Computed values

- Zn4TaPN6 [No. 8]: MACE-MPA-0 (machine-learned potential) V/N 11.9 Å3/atom
- CaRhNiSi2 [No. 119], +2.4% strain applied along the [110] axis: DFT-r2SCAN V/N 16.0 Å3/atom
- hexagonal Mn3Ge [P63/mmc]: MACE-MPA-0 (machine-learned potential) V/N 11.9 Å3/atom
- BaLaRu2Ge2 [No. 99]: r2SCAN+SOC V/N 24.9 Å3/atom
- VAu [No. 129], 16 GPa: MACE-MPA-0 (machine-learned potential) (remark: doubtful: it relaxed to a cell whose proportions differ from the given one's by over 8%) V/N 14.2 Å3/atom
- YSbSe [No. 139]: DFT-PBEsol V/N 24.6 Å3/atom
- Ag2SnF6 [P-31m]: DFT-r2SCAN V/N 15.3 Å3/atom
- ordered Cd0.2Hg0.8Se0.2Te0.8 [No. 160], (11-20) biaxial strain, ε = +1.5%: DFT-r2SCAN V/N 34.8 Å3/atom
- Ag3AlGa2O6 [No. 12]: MACE-MPA-0 (machine-learned potential) V/N 12.2 Å3/atom
- Zn4SSe2Te [Pmm2]: DFT-HSE06 V/N 23.7 Å3/atom
- Hf2TiMnAl3 [No. 183]: PET-OMat-S (machine-learned potential) V/N 16.9 Å3/atom
- ZnSnTe2 [No. 166]: DFT-r2SCAN V/N 27.6 Å3/atom
- Zn3InAlSe6 [No. 146]: optB88-vdW V/N 25.6 Å3/atom
- Ta2Ru [No. 164]: WC V/N 16.2 Å3/atom
- silica [No. 72]: DFT-r2SCAN V/N 12.9 Å3/atom [measured: SiO2 (P3221): volume 12.56 Å³/atom (diffraction)]
- In3Al2N2As3 [No. 160]: DFT-HSE06 V/N 20.5 Å3/atom
- Ge2STe3 [Cm]: rVV10 V/N 32.9 Å3/atom
- K2IClF2 [No. 107]: DFT-r2SCAN V/N 25.2 Å3/atom
- CrSi2-type tantalum digermanide: DFT-r2SCAN V/N 16.0 Å3/atom [measured: volume 15.79 Å³/atom (diffraction)]
- Au2HgSiSe2Te2 [No. 42]: PET-MAD-S 1.6 (machine-learned potential) V/N 28.2 Å3/atom
- Be3Hg5S6Se2 [No. 156]: DFT (LDA) V/N 21.0 Å3/atom
- W3Ru [No. 71]: DFT-PBEsol V/N 15.2 Å3/atom
- sodium hydrogen selenide [No. 107]: vdW-DF2 V/N 23.3 Å3/atom
- K4BaSnSe2Te2 [No. 6]: PET-OMat-S+D3(BJ) (machine-learned potential) V/N 43.3 Å3/atom
- indium selenoiodide [No. 12]: DFT (LDA) (remark: doubtful: it relaxed to a cell whose proportions differ from the given one's by over 8%) V/N 32.2 Å3/atom [measured: InSeI (I41/a): volume 36.45 Å³/atom (diffraction)]
- manganese hexafluorotitanate [No. 2]: DFT-r2SCAN V/N 13.8 Å3/atom
- CO2 [P42/mnm], at 6 GPa: r2SCAN+D3(BJ) V/N 10.7 Å3/atom [measured: CO2 (Pa-3) at ambient pressure: volume 14.82 Å³/atom (150 K, diffraction)]
- ZrMnCoGe [No. 216], (001) biaxial strain, ε = +3%: DFT (LDA) V/N 13.4 Å3/atom
- PdRh2Ga3 [No. 123]: DFT-HSE06 V/N 13.9 Å3/atom
- orthorhombic tungsten trioxide [No. 60]: DFT-r2SCAN V/N 13.5 Å3/atom [measured: WO3 (P21/c): volume 13.24 Å³/atom (diffraction)]
- Ag2MnGeS4 [No. 82]: HISS V/N 22.3 Å3/atom
- BaPtInSn2 [No. 44], (001) biaxial strain, ε = -0.8%: DFT-HSE06 V/N 26.8 Å3/atom